DFT results

AgScS2 [P-3m1], interstitial Ag
functional: DD-RSH-CAM
transition level above valence band (+1/0): 2.20 eV
transition level below conduction band (+1/0): 0.01 eV

GeSc2Se4 [Fd-3m], interstitial selenium (Se_i), in the growth that favours it most
functional: r2SCAN+rVV10 with HSE06 band edges
remark: further charges may be stable
formation energy with Fermi level in mid gap: 0.93 eV

GeF2 [Pnma]
functional: r2SCAN+rVV10
volume: 15.4 Å³ per atom
measured: GeF2 (P212121): volume 16.73 Å³/atom (diffraction)

AlBi2BrCl4Se2 [P-1], (101) slab, terminated by a half layer of Br over Cl
functional: r2SCAN+rVV10
surface energy: 0.22 J/m²

Mg(BF4)F [C2/c], (100) surface, ending in F over MgBF3
functional: r²SCAN
surface energy: 0.33 J/m²

TiBr2F [Immm]
functional: r2SCAN+U+rVV10
layer thickness between outermost nuclei: 3.65 Å
layer spacing in the crystal: 6.42 Å
shortest contact between layers: 3.88 Å

4H-SiC [P63mc], vanadium (V, which isn't a vacancy) on Si's site
functional: HSE
transition level above valence band (+1/0): 1.08 eV
transition level below conduction band (+1/0): 2.06 eV
transition level above valence band (0/-1): 1.96 eV
transition level below conduction band (0/-1): 1.18 eV

Ba6Ni5O15 [R32], (01-12) slab, terminated by O over Ni, from the bulk band edges
functional: r2SCAN+U
electron affinity: 3.24 eV

AgDy3GeS7 [P63], substitutional aluminum on the germanium site (Al_Ge), in the growth that favours it most
functional: r2SCAN with HSE06 band edges
formation energy with Fermi level at valence band top (charge +1): 1.82 eV
formation energy with Fermi level at valence band top (charge 0): 1.55 eV
formation energy with Fermi level at valence band top (charge -1): 1.59 eV

In6Se7 [P21/m], (100) slab, terminated by a half layer of Se over In, In, In, Se, 2 Se, a half layer of Se and In
functional: r2SCAN+rVV10
tensile surface stress averaged over directions: -0.2 N/m

Gd3ZnO [Pm-3m], (110) surface, ending in half a plane of Gd over GdZnO
functional: r²SCAN
work function: 2.75 eV

2H-Te2W
functional: r2SCAN+rVV10
formation energy: -0.08 eV per atom
measured: Te2W (Pmn21): formation enthalpy -38 kJ/mol (single crystal, 298.15 K, fluorine combustion calorimetry)